DFT results

HSE06+D3 predicts that SnH3Cl in Cmc21, No. 36 (at a pressure of 4 GPa) has a calculated smallest direct gap of 5.583 eV.
DD-r2SCANH predicts that AlScN2 in R-3m, No. 166 (at a pressure of 8 GPa) has a calculated smallest direct gap of 3.928 eV.
r2SCAN+D3(BJ) gives ZrPt4S5Se5 in P3m1, No. 156 a calculated smallest direct gap of 0.851 eV.
r²SCAN predicts that AlGaSc2N4 in P2/m, No. 10 (ε = +2% along [100], all other strain components zero) has a calculated smallest direct gap of 1.592 eV.
TASK gives ZnHgSeS in Cc, No. 9 (under uniaxial strain of -2.4% in the [010] direction) a calculated smallest direct gap of 1.429 eV.
DFT-LDA predicts that 2H-stannic sulfide ([11-20], [1-100] shear strain component = +4.5%) has a calculated smallest direct gap of 1.687 eV. When unstrained SnS2 (CdI2 type (C6), P-3m1) is measured, the smallest direct gap is 2.88 eV (direct transition, optical absorption).
B3LYP predicts that Al3GaN4 in P-43m, No. 215 ((111) biaxial strain, ε = -1.5%) has a calculated smallest direct gap of 5.253 eV. Experiment gives Al0.75Ga0.25N (alloy, wurtzite, P63mc) a band gap of 5.25 eV (film, 300 K, deep-UV photoluminescence).
GGA-PBEsol gives Ti2LaKO6 in Imm2, No. 44 a calculated smallest direct gap of 2.055 eV.
HSE12s predicts that ZnN6 in P21/c, No. 14 ((100) biaxial strain, ε = +1%) has a calculated smallest direct gap of 5.491 eV.
HSE predicts that BaTe (barium monotelluride) in P63/mmc, No. 194 has a calculated smallest direct gap of 2.379 eV.
DD-r2SCANH predicts that hexagonal lanthanum sesquioxide ((10-10) biaxial strain, ε = +0.8%) has a calculated smallest direct gap of 6.109 eV. Experimentally, La2O3 (C-form, Ia-3) has an optical gap of 5.6 eV (film, onset of strong absorption, UV absorption edge).
HSEsol+SOC predicts that TaVPt2Al2 in P-4m2 has a calculated smallest direct gap of 0.618 eV and a hole mass (harmonic mean over directions) of 0.236 m_e.
r²SCAN predicts that Cd2AsI in I-42d, No. 122 (at a pressure of 2 GPa) has a calculated smallest direct gap of 1.213 eV.
DD-RSH-CAM predicts that double perovskite barium zinc tungstate ((110) biaxial strain, ε = +3.6%) has a calculated smallest direct gap of 5.526 eV.
DSH+SOC gives half-Heusler BiCoZr (under uniaxial strain of -2% in the [110] direction) a calculated smallest direct gap of 1.476 eV.
HSE gives antifluorite magnesium methanide ((001) biaxial strain, ε = +1.5%) a calculated smallest direct gap of 2.103 eV, an energy relative to the unstrained cell of 5.395 meV/atom and a mean in-plane stress, positive in tension of 4.221 GPa.